| Crystal | Symmetry | Case | Theory | Remark | Result | lab value |
|---|---|---|---|---|---|---|
| Ca2RuCuO6 | R3 | - | PBEsol | - | calculated density 5.047 g/cm³; average nearest-neighbor distance ⟨d<sub>NN</sub>⟩ 1.997 Å; cell parameter a 5.449 Å; lattice parameter c 13.08 Å; average distance from the Cu site to its 6 nearest neighbors 2.028 Å | - |
| La4CoBiSb | Amm2 | +3% uniaxial strain along [100], other dimensions held | MACE-MPA-0 (machine-learned potential) | - | strain energy 6.801 meV/atom; longitudinal stress in uniaxial tension (+) or compression (−) 2.276 GPa | - |
| CH<sub>3</sub>GeNO | Pnma, No. 62 | - | rVV10 | - | orientationally averaged effective hole mass (harmonic average) 2.688 m_e | - |
| RuCo<sub>3</sub>CuAl<sub>3</sub> | P4mm, No. 99 | - | BLYP | - | density of states within about 0.2 eV of the Fermi energy 0.643 states/eV per atom; spin polarization near the Fermi level -31.04 %; maximum spin magnetic moment on a single atom 1.600 μB | - |
| TaI<sub>3</sub>Br | C2/m, No. 12 | - | r2SCAN+D3(BJ) | - | volume per atom 34.7 Å³ per atom | - |
| RbLiGeF<sub>6</sub> | P312, No. 149 | biaxial ε<sub>∥</sub> = +1%, (11-20) plane | HSE06+BSE | - | binding energy of the lowest zero-momentum exciton 3.213 eV; lowest dipole-allowed exciton energy 6.319 eV; strong-absorption onset (α = 10 μm⁻¹) 6.137 eV; reflectivity R(λ = 589 nm) 3.243 %; real part of the complex refractive index at 589 nm 1.439 | - |
| C<sub>8</sub>H<sub>6</sub>Te<sub>2</sub> | P2<sub>1</sub>/c, No. 14 | at 2 GPa | HSE06+D3 | - | effective mass of electrons 1.53 m_e | - |
| LaNbP<sub>2</sub> | R-3m, No. 166 | - | HSE06 | - | density of states within about 0.2 eV of the Fermi energy 0.284 states/eV per atom; average band velocity magnitude at E<sub>F</sub> 5.125 10⁵ m/s | - |
| Pd<sub>3</sub>Al | Pm-3m, No. 221 | in the Pd<sub>3</sub>Sn lattice | PET-OMAD-S (machine-learned potential) | - | Voigt–Reuss–Hill shear modulus 32.32 GPa; polycrystalline Young's modulus (Hill) 88.72 GPa; elastic stiffness constant C<sub>11</sub> 136.9 GPa; elastic stiffness constant C<sub>12</sub> 105.7 GPa; elastic stiffness constant C<sub>44</sub> 52.37 GPa; Poisson's ratio (Hill) 0.373 | - |
| Ca2FeMoO6 | Fm-3m | - | MACE-MPA-0 (machine-learned potential) | - | volume per atom 12.5 Å³ per atom | Ca2FeMoO6 (P21/c): volume 11.52 Å³/atom (diffraction) |
| AuInF<sub>5</sub> | P4/n, No. 85 | - | rVV10 | doubtful: differences from other cells or methods may come from unequal k-meshes, smearings or other settings | density of states within about 0.4 eV of the Fermi energy 0.314 states/eV per atom | - |
| C<sub>2</sub>N<sub>2</sub>Te<sub>2</sub> | P2<sub>1</sub>2<sub>1</sub>2<sub>1</sub>, No. 19 | - | HSE06+D3 | doubtful | orientationally averaged effective hole mass (harmonic average) 3.046 m_e | - |
| PbCd<sub>3</sub>Te<sub>4</sub> | R3m, No. 160 | - | r2SCAN | - | formation energy per atom -0.48 eV per atom | - |
| Mg<sub>5</sub>Y | C2/m, No. 12 | - | PBEsol | - | formation energy per atom -0.02 eV per atom | - |
| Ti<sub>3</sub>Mo | Imma, No. 74 | - | EAM (force field) | doubtful: it relaxed to a cell whose proportions differ from the given one's by over 8% | B<sub>0</sub> 136 GPa | - |
| PtCo<sub>3</sub>Ga<sub>4</sub> | R3, No. 146 | moments aligned ferromagnetically | r2SCAN | - | density of states within about 0.4 eV of the Fermi energy 0.577 states/eV per atom; spin polarization near the Fermi level -46.10 %; maximum spin magnetic moment on a single atom 1.132 μB | - |
| VSiP | P4/nmm, No. 129 | - | GAM | - | B<sub>0</sub> 200 GPa | - |
| Sc<sub>4</sub>NbGa<sub>3</sub> | I4/mmm, No. 139 | - | MACE-MPA-0 (machine-learned potential) | - | B<sub>0</sub> 86 GPa | - |
| CH<sub>6</sub>F<sub>6</sub>N<sub>3</sub>P | R-3m, No. 166 | - | rVV10 | - | volume per atom 9.2 Å³ per atom | volume 9.95 Å³/atom (diffraction) |
| NaAg<sub>3</sub>HfS<sub>4</sub> | P-43m, No. 215 | - | MACE-MPA-0 (machine-learned potential) | - | minimum optical phonon frequency ω<sub>min</sub> at the Γ point (imaginary modes negative) 36.81 cm-1 | - |
| SrPdPt<sub>2</sub>O<sub>6</sub> | Cmmm, No. 65 | - | LAK | - | volume per atom 12.8 Å³ per atom | - |
| GeSbTe3 | R-3 | - | rev-vdW-DF2 | - | volume per atom 32.4 Å³ per atom | - |
| W<sub>2</sub>Si | P-31m, No. 162 | biaxial ε<sub>∥</sub> = -1%, (0001) plane | r2SCAN | - | (0001) out-of-plane strain 1.385 % | - |
| Np<sub>2</sub>Te<sub>5</sub> | P4<sub>2</sub>/nmc, No. 137 | uniaxially strained by +1.5% along [110] | PBEsol | - | volume per atom 27.7 Å³ per atom | - |
| BaLi2Ga | R-3m | - | PET-OMAD-S (machine-learned potential) | - | formation energy per atom -0.18 eV per atom | - |
| Ti<sub>2</sub>W<sub>2</sub>Cu<sub>3</sub> | P3m1, No. 156 | - | r2SCAN | - | density of states within about 0.2 eV of the Fermi energy 0.770 states/eV per atom | - |
| Ba<sub>4</sub>Mg<sub>4</sub>AlGa<sub>3</sub> | I4mm, No. 107 | uniaxially strained by +1.5% along [110] | PET-OMat-S (machine-learned potential) | - | volume per atom 31.6 Å³ per atom | - |
| LaCuO3 | R-3c | -1% uniaxial strain along [0001] | r2SCAN | - | theoretical VBM–CBM gap 0.00 eV | - |
| Ga<sub>4</sub>Al<sub>4</sub>AsPSb<sub>6</sub> | Cm, No. 8 | at 1.5 GPa | PBEsol | - | volume per atom 26.4 Å³ per atom | - |
| ZrO2 | Pnma | on the lattice of TiO2 | PBEsol | - | average nearest-neighbor distance ⟨d<sub>NN</sub>⟩ 1.970 Å; average distance from the Zr site to its 5 nearest neighbors 2.022 Å | - |
| Nb<sub>3</sub>ZnIn<sub>2</sub> | P4/mmm, No. 123 | at 12 GPa | r2SCAN | - | volume per atom 17.0 Å³ per atom | - |
| MnNiSn4 | P4/mmm | - | r2SCAN | not the ground state | density of states within about 0.2 eV of the Fermi energy 0.388 states/eV per atom; spin polarization near the Fermi level 7.45 %; maximum spin magnetic moment on a single atom 3.753 μB | - |